First-principles data

Calculations on tantalum(IV) telluride (space group #62) with LDA yield a density of states within about 0.4 eV of the Fermi level of 0.542 states/eV per atom. Calculations on a sheet of MoSSe with PBE0@PBE yield a theoretical band gap of 2.8 eV. With r2SCAN, we obtain for rock-salt lead monotelluride (space group #225) a volume of 35 Å³/atom. Experiment gives it a volume of 33.73 Å³/atom (diffraction). With r2SCAN, we obtain for PbTi2SnS6 (space group P4/mmm) (remark: doubtful: it includes the strain energy of another functional's geometry) a formation energy of -0.8 eV/atom. With PBEsol, we obtain for BaPbZr2O6 (space group Pmm2) (-1.6% uniaxial strain along [001]) an energy relative to the unstrained cell of 2.441 meV/atom and a uniaxial stress, positive in tension of -3.442 GPa. Calculations on Ga2AlN3 (space group #186) (ε_biax = -3% in the (10-10) plane, all other strains zero) with PBEsol yield a mean distance to the nearest neighbour of 1.880 Å, a shortest distance from Al to its first shell of neighbours of 1.856 Å and a longest distance from Al to its first shell of neighbours of 1.881 Å. With PBE, we obtain for Al2AsSb (space group #31) (uniaxial strain ε = -1.5% along [010]) an electron effective mass of 0.35 m_e. Calculations on LaNiAl (space group #189) with PBE yield a formation energy of -0.5 eV/atom. With PBEsol, we obtain for PtNi2GeSi2 (space group Pmm2) (at 16 GPa) a density of states within about 0.4 eV of the Fermi level of 0.249 states/eV per atom. With PBE+D3(BJ), we obtain for HgPBr (space group #8) (biaxial ε_∥ = +0.75%, (001) plane) a density of states within about 0.2 eV of the Fermi level of 0.105 states/eV per atom, an energy relative to the unstrained cell of 0.836 meV/atom and a mean in-plane stress, positive in tension of 0.671 GPa. Calculations on Co2PdSi6 (space group #164) (cell parameters taken from Co2NiSi6) with PBEsol yield a density of states within about 0.2 eV of the Fermi level of 0.221 states/eV per atom. With PET-OMat-S (machine-learned potential), we obtain for CrMoB8 (space group #12) (ε_biax = +3% in the (010) plane, all other strains zero) an energy relative to the unstrained cell of 32.14 meV/atom and a mean in-plane stress, positive in tension of 20.00 GPa. With PET-OMAD-S (machine-learned potential), we obtain for Li2HfMoO6 (space group C2) (-1.6% biaxial strain in the (010) plane) a volume of 12 Å³/atom. With MACE-MPA-0 (machine-learned potential), we obtain for a freestanding sheet of WRe2S6 a formation energy of -0.5 eV/atom. Calculations on InGa3Sb2As2 (space group Amm2) with PET-OMat-S (machine-learned potential) yield a formation energy of -0.2 eV/atom. Calculations on CrNbS2Se2 (space group #156) with optB88-vdW yield a volume of 20 Å³/atom.